PBEsol run on Cu₂GeZn₂ [P3̄m1] finished: shear modulus = 44 GPa, E = 115 GPa
r2SCAN run on Ni2Pb3Bi4 [Pmn21] finished: magnetic moment per atom = 0.00 μB/atom
r2SCAN run on NbO₆TiY [P2₁/c] finished: r2SCAN high-frequency relative permittivity = 4.95
r2SCAN run on Nb₈O₃₉Sn₄W₅ [P4], (100) facet finished: surface energy σ = 0.77 J m-2
r2SCAN run on defect stannite mercury thiogallate finished: donor level depth EC − ED (hydrogenic model) = 30.1 meV, donor Bohr radius = 22.3 angstrom, static dielectric constant for point-charge screening = 10.7
HSE06 run on LiZn6Al17Te32 [P1] finished: ΔEf = -0.61 eV/atom
r2SCAN run on Sr₃MgSi₂O₈ (tristrontium magnesium disilicate) [C2/c], (112̄) facet finished: surface energy σ = 1.11 J m-2
r²SCAN+D4 run on CdP2O6N2H6 [P-3], (01-11) surface finished: ionization energy = 6.92 eV
r²SCAN+U run on FeAl₂O₄ (iron(II) aluminate) [Pm] finished: ΔEf = -2.83 eV/atom [observed: FeAl2O4 (Fd-3m): formation enthalpy -1995 kJ/mol (298 K, Barin's thermochemical tables)]
the study of a defect in HSE06 (with r²SCAN's lattice and size correction) run on ZnBe3Se4 [I-42m], As on Se's site finished: EC − ED (HSE06) = 3.11 eV, HSE06 defect acceptor level above the VBM = 1.02 eV, deepest defect level from the nearest band edge (HSE06) = 1.02 eV
r2SCAN run on B₈Hf₅Na₂Sn₂ [P3̄m1] finished: density = 8.80 g/cm³, signed distance to the hull of all other phases (positive above) = 65 meV per atom, E_coh = 6.08 eV/atom, D(EF) = 0.17 per eV per atom
HSE06 run on BiRhTeO6 [P-31c] finished: calculated min. direct gap = 2.71 eV
r2SCAN run on Ga12O17 [C2/m], (100) surface (remark: on (100), O next to Ga, H to Ga and O) finished: H₂O dissociation barrier relative to the adsorbed molecule at the DFT level used = 0.22 eV, transition state energy ETS of H₂O cleavage (this trial's XC functional) = -0.65 eV
r²SCAN+U with independent particles and HSE06's gap, at long wavelengths run on CoGeTeO6 [P42nm], gap: HSE06, wavelength: 589, thickness: 500 finished: zero-frequency IPA refractive index n(0) = 2.06, zero-frequency birefringence at the independent-particle level = 0.096
r²SCAN+rVV10 run on CeThO4 [R-3m] finished: ΔEf = -4.00 eV/atom
r2SCAN run on GaAl3P4 [P3m1] finished: shear modulus = 52 GPa, E = 130 GPa
r2SCAN run on LiNd₃S₇Si [P6₃] finished: r2SCAN high-frequency relative permittivity = 6.37
G0W0@HSE06 run on Ce₂O₄Sr [Fd3̄m], start: HSE06 finished: QP energy gap Eg from HSE06-based G0W0 = 1.85 eV, G0W0/HSE06 lowest spin-allowed direct bandgap = 1.85 eV, spin splitting of the conduction band edge (HSE06+G0W0) = 0.04 eV, VBM spin splitting (G0W0, HSE06 starting point) = 4.21 eV
r2SCAN run on ordered Ba₂Ge₀.₅Si₀.₅ [P4/mmm] finished: magnetic moment per atom = 0.00 μB/atom
r2SCAN run on Ba₂GaO₆Sb [Fm3̄m], (100) facet (remark: may be polar) finished: surface energy σ = 1.21 J m-2
r2SCAN run on K₂S₄W₃ [Pm3̄m] finished: magnetic moment per atom = 0.00 μB/atom
HSE06 run on Bi12AuTa3O28 [P1] finished: cell volume per atom = 15.1 Å3/atom
r²SCAN+rVV10, over all directions run on AlOSbSr [P6₃mc] finished: average electron effective mass = 0.28 m_e
r2SCAN run on SSc₂Si₃ [Cmcm], (010) facet finished: surface energy σ = 0.48 J m-2